Formula	Symmetry	Method	Result	experiment
Zn2Ga2O5	Cmcm	r²SCAN	computed Eg (direct) 1.44 eV	-
GeSiS3	P21/c	r2SCAN+rVV10	computed Eg (direct) 2.34 eV	-
tetragonal Sr2AlO3I	P4/nmm, No. 129	HSE	computed Eg (direct) 4.03 eV	-
cubic thallium zinc molybdenum oxide Tl2Zn2Mo3O12	P213, No. 198	HSE	computed Eg (direct) 5.16 eV; computed Eg (with SOC) 4.88 eV	-
CaSn2O4	Imma	HSE	computed Eg (direct) 2.70 eV	-
tetragonal Be5O4Te	P-421m, No. 113	HSEsol	computed Eg (direct) 3.32 eV; crystallographic density Dx 3.90 g/cm3; energy above the lowest-energy combination of other phases 183 meV/atom	-
triclinic Cs2Mg2RhSb3O12	P-1, No. 2	HSE	computed Eg (direct) 3.01 eV	-
BeAl2O4	Imma	HSE	computed Eg (direct) 7.00 eV	BeAl2O4 (Pnma): band gap = 9.0 eV (single crystal, 300 K, estimate from VUV reflection and luminescence excitation spectra)